DFT results

Within HSE06, In2AlBSb4 in Amm2, #38 (remark: doubtful: it includes the strain energy of another functional's geometry) is found to have a heat of formation of 0.08 eV/atom.
Within r²SCAN+rVV10, C4H8N2S2 in C2/c (at 2 GPa) is found to have a calculated bandgap energy of 3.70 eV.
Rb2Au2SeS5 in C2, #5 (on the lattice of K2Au2SeS5) was studied in revM11, where its calculated minimum direct band gap equals 7.733 eV.
Within r²SCAN, AgCu3 in C2/m (+1.2% biaxial strain in the (001) plane) is found to have a unit-cell edge length a of 8.808 Å, a unit-cell parameter b of 2.705 Å, a c of 4.509 Å, a density ρ of 9.459 g/cc, an average nearest-neighbor distance of 2.567 Å and a minimum first-shell coordination distance d_min of Ag of 2.629 Å.
Within HSE06, Hg3BeTe4 in R3m is found to have a calculated minimum direct band gap of 0.440 eV.
Mg2VO3 in Immm, #71 was studied in MACE-MPA-0 (machine-learned potential), where its average volume per atom equals 10.3 Å^3/atom.
Within PBEsol, Ba2NiLi3Si2 in P3m1, #156 is found to have a c33 of 69.02 GPa, a c44 of 5.61 GPa and an isotropic Poisson ratio (VRH) of 0.320.
C52H46O4 in P-1, #2 (at 3 GPa) was studied in r²SCAN+D3(BJ), where its average volume per atom equals 7.9 Å^3/atom. As measured, C52H46O4 (P-1) at ambient pressure has a volume of 9.51 Å³/atom (100 K, diffraction).